Calculated properties

compound  symmetry  case  theory  remark  result  expt.
orthorhombic Ag₂NbZr  Amm2  at the lattice parameters of ZrNbCu₂  DFT (r2SCAN)  -  mean distance to the nearest neighbour 2.605 Å; mean distance from the Ag site to its 11 nearest neighbours 2.787 Å  -
trigonal Al₂V₃Ti₃C₄  P3m1  -  DFT (r2SCAN)  -  density of states within about 0.4 eV of the Fermi level 0.414 states/eV per atom  -
24R-carborundum  -  -3% (0001) biaxial strain  PET-OMAD-S (machine-learned potential)  -  energy relative to the unstrained cell 35.01 meV/atom; mean in-plane stress, positive in tension -19.02 GPa  -
rhombohedral ordered Cd₀.₅Zn₀.₅Se  R3m  +3% (0001) biaxial strain  Stillinger-Weber (force field)  -  volume 26.0 Å³ per atom  -
orthorhombic NbTa₂Si₆  C222  ε_biax = +2% in the (001) plane, all other strains zero  SevenNet-l3i5 (machine-learned potential)  -  energy relative to the unstrained cell 12.81 meV/atom; mean in-plane stress, positive in tension 6.507 GPa  -
aluminium phosphide (AlP)  -  2D sheet  DFT (PBE)  -  mean distance to the nearest neighbour 2.274 Å; height between the outermost atoms 0.000 Å; lattice constant a 3.938 Å; mean distance from the Al site to its 3 nearest neighbours 2.274 Å  -
YAl2Si2  P-3m1  -  DFT (r2SCAN)  -  density of states at the Fermi level 0.301 states/eV per atom  -
Ca2TiSnO6  P4/mmm  -  DFT (PBEsol)  -  formation energy -2.65 eV per atom  -
LiInO2  R-3m  -  DFT (r2SCAN)  -  calculated smallest direct gap 2.432 eV  -
Ge₃Si₃P₄As₂  -  2D sheet, biaxially strained in plane by +2%  DFT (PBEsol)  doubtful  electron affinity 4.10 eV  -
rhombohedral WSTe  R3m  -  PBE+D3(BJ)  -  volume 20.4 Å³ per atom  -
hexagonal Si₃Sb₄  P6₃/m  -  DFT (PBEsol)  doubtful  density of states within about 0.4 eV of the Fermi level 0.283 states/eV per atom  -
trigonal VWS₃Se  P3m1  -  hybrid DFT (HSE06)  -  net magnetic moment 0.17 μB per atom  -
In2Ga2Se3Te  P3m1  -0.8% biaxial strain in the (0001) plane  PET-MAD-S 1.6+D3(BJ) (machine-learned potential)  -  volume 28.0 Å³ per atom  -
Mo3S4Se2  -  sheet, -0.5% biaxial strain in its plane  HSE06@PBE  -  calculated smallest direct gap 2.421 eV  -
orthorhombic SnHfO₄  Pnc2  -  SevenNet-0 (machine-learned potential)  -  volume 12.4 Å³ per atom  -
cubic AlFeLa₂O₆  Fm3̄m  external pressure of 7.5 GPa  DFT (PBEsol)  -  net magnetic moment 0.10 μB per atom  -
CdO  F-43m  +2% biaxial strain in the (110) plane  DFT (PBE)  -  calculated band gap 0.00 eV  unstrained CdO (Fm-3m): optical gap 2.1 eV (mostly optical gaps, may exceed electronic gap)
monoclinic SiCO₄  C2  -  DFT-LDA  doubtful: it includes the strain energy of another functional's geometry  formation energy -2.17 eV per atom  -
rhombohedral Nb₂Zr₂HfN₅  R3m  +0.5% uniaxial strain parallel to [0001]  DFT (PBE)  -  volume 11.5 Å³ per atom  -
tetragonal ordered PbSe₀.₂₅S₀.₂₅Te₀.₅  P4/mmm  -  DFT (r2SCAN)  -  formation energy -0.54 eV per atom  -
monoclinic ordered Sb₂S₁.₅Te₁.₅  C2/m  -  PET-MAD-S 1.6+D3(BJ) (machine-learned potential)  -  formation energy -0.19 eV per atom  -
Si2GeP4  P21/m  -  SCAN  -  calculated band gap 0.00 eV  -
orthorhombic Ni₂Fe  Cmcm  -  DFT (PBE)  -  net magnetic moment 1.33 μB per atom  Ni2Fe (alloy, Fm-3m): saturation moment per atom 1.444 μB (2 K, SQUID)
CdHgO2  P4/mmm  -  DFT (PBE)  -  volume 14.2 Å³ per atom  CdHgO2 (C2/m): volume 15.04 Å³/atom (diffraction)
Ru7Ag3  P-6m2  on the lattice of Ru7Rh3  DFT-LDA  -  density of states within about 0.2 eV of the Fermi level 0.626 states/eV per atom  -
wurtzite-derived magnesium germanium nitride  -  -  DFT (PBEsol)  -  mean electron effective mass 0.24 electron masses  -
tetragonal bismuth oxyselenide (Bi₂O₂Se)  I4/mmm  uniaxial ε_[001] = +1.5%, ε⊥ = 0  DFT (PBEsol)  -  lowest optical phonon at the zone centre (negative if imaginary) 53.30 cm⁻¹  -
trigonal Sr₂SbNbTe₆  P3̄m1  -  DFT (PBEsol)  -  formation energy -0.55 eV per atom  -
cubic boron monoarsenide  -  +1% (001) biaxial strain  DFT (PBE)  -  calculated band gap 1.00 eV  unstrained BAs (zincblende, F-43m): band gap 1.82 eV
naquite (iron monosilicide)  -  -1.6% uniaxial strain parallel to [111]  DFT (PBEsol)  -  lattice constant a 4.393 Å; density 6.575 g/cm³; mean distance to the nearest neighbour 2.256 Å; shortest distance from Fe to its first shell of neighbours 2.234 Å; longest distance from Fe to its first shell of neighbours 2.716 Å; mean transverse strain 0.366 %  unstrained FeSi (FeSi type, P213): a = 4.487 Å; unstrained FeSi (P213): density 6.1 g/cm³
trigonal Mn₃CdTe₄  P3̄m1  external pressure of 3 GPa  optB86b-vdW  doubtful  density of states within about 0.2 eV of the Fermi level 0.397 states/eV per atom; spin polarisation near the Fermi level 13.28 %  -